compound; space group; system; functional; remark; result; lab value
L12 Fe₃Ge; -; +0.8% (001) biaxial strain; mBEEF; -; cell volume per atom 12.0 Å³/atom; unstrained Fe3Ge (P63/mmc): volume 12.21 Å³/atom (diffraction)
InSbS₃; Pnma; -; r²SCAN; -; "direction-averaged optical dielectric constant 7.819; directionally averaged long-wavelength refractive index 2.796"; -
Ba₂HFCl₂; P-4m2; same cell size and shape as Sr₂HFCl₂; HSE12; without LO-TO splitting; highest-frequency Γ mode without LO–TO splitting 967 cm^-1; -
2H-WS2; P63/mmc; +6.75% shear strain between [0001] and [1-100]; rVV10; -; calculated E_g^dir 1.697 eV; unstrained WS2 (P63/mmc): smallest direct gap 2.0 eV (300 K, A exciton transition energy, exciton binding not added)
HfZrCo₂Zn; Imm2; ε = +2.25% along [010], all other strain components zero; OFR2; -; "density of states within about 0.2 eV of the Fermi energy 0.888 states/eV per atom; energy relative to the unstrained structure 5.602 meV/atom; σ_uniaxial (tensile > 0) 5.734 GPa"; -
La₂AuZn; Pm; -; GGA-PBEsol; -; lowest zone-center optical phonon frequency (negative if imaginary) 66.37 cm^-1; -
β-SeO₂; -; +0.8% (001) biaxial strain; r²SCAN+D3(BJ); -; longest O–X distance (X = first-shell neighbor) 1.812 angstrom; -
BaTl₂Te₄; Cccm; -; r²SCAN-L; -; cell volume per atom 39.5 Å³/atom; -
InGeAsS; P3m1; -; rev-vdW-DF2; -; bulk modulus B 31 GPa; -
BeZnGe₂Sb₃P; P1; -; PET-OMat-S (machine-learned potential); -; formation energy from the elements -0.02 eV atom⁻¹; -
AgIBr6; Fm-3m; -; r²SCAN; -; density of states within about 0.2 eV of the Fermi energy 0.161 states/eV per atom; -
PbCdSn2Se4; P2/m; +0.8% biaxial strain in the (001) plane; PET-OMAD-S (machine-learned potential); -; lowest zone-center optical phonon frequency (negative if imaginary) 33.91 cm^-1; -
GaPTe₃Se; P1; -; PET-OMat-S (machine-learned potential); -; cell volume per atom 32.7 Å³/atom; -
PtNiAl₂; Fm-3m; -; r²SCAN; -; bulk modulus B 194 GPa; -
CdZn₄S₂Te₃; R3m; -; HSE; -; calculated band gap E_g 1.33 eV; -
Ga₂AlInAs₃Sb; Cm; -; HSE; -; formation energy from the elements -0.40 eV atom⁻¹; -
SrMgZrPt₂; I-4m2; -; vdW-DF2; -; calculated band gap E_g 0.00 eV; -
SrBaO₄; C2/m; -; r²SCAN; -; average nearest-neighbor distance at the 8-coordinate Ba site 2.744 angstrom; -
YRhCoP2; I-4m2; -; r²SCAN; not the ground state; "density of states within about 0.2 eV of the Fermi energy 0.338 states/eV per atom; spin polarization around the Fermi energy 5.31 %; max. atomic spin moment m_s 1.206 Bohr magnetons"; -
ZnSiN₂; R3m; -; DFT-LDA; -; conduction-band effective mass 0.44 m_0; -
HfIr2B2; I4/mmm; -; HSE; -; formation energy from the elements -0.80 eV atom⁻¹; -
BaAl₂TiO₆; R-3; -; PET-OMat-S (machine-learned potential); -; bulk modulus B 109 GPa; -
Rb₂CaMgAs₂; P-4m2; -; HSE; doubtful: it includes the strain energy of another functional's geometry; formation energy from the elements -0.84 eV atom⁻¹; -
Ti₂AgAl₃; Cmmm; -; LDA (VWN); -; density of states within about 0.2 eV of the Fermi energy 0.550 states/eV per atom; -
KLiBe₂Sb₂; P-3m1; -; GGA-PBEsol; without LO-TO splitting; highest-frequency Γ mode without LO–TO splitting 468 cm^-1; -
Sc2Ru3Sn; Cmmm; -; PET-MAD-S 1.6 (machine-learned potential); -; formation energy from the elements -0.55 eV atom⁻¹; -
Cu₂CdSnSTe₃; Cm; at p = 0.5 GPa; r²SCAN; -; "longest Cu–X distance (X = first-shell neighbor) 2.282 angstrom; ΔV/V_0 -0.912 %"; -
Cu2GeS2Te; Imm2; +1% uniaxial strain along [010]; HSE; -; "calculated E_g^dir 1.264 eV; energy relative to the unstrained structure 0.631 meV/atom; σ_uniaxial (tensile > 0) 0.945 GPa"; -
InScCu2O2Te2; P4mm; -; MS2; doubtful: it includes the strain energy of another functional's geometry; formation energy from the elements -1.22 eV atom⁻¹; -
MnCo₅; P-62m; -; PET-OMat-S (machine-learned potential); without LO-TO splitting; highest-frequency Γ mode without LO–TO splitting 261 cm^-1; -
AgTeF6; Fm-3m; -; LDA+SOC; -; density of states within about 0.2 eV of the Fermi energy 0.166 states/eV per atom; -
ZnSiSb2; I-42d; -; r²SCAN; doubtful; "direction-averaged optical dielectric constant 14.30; directionally averaged long-wavelength refractive index 3.782"; -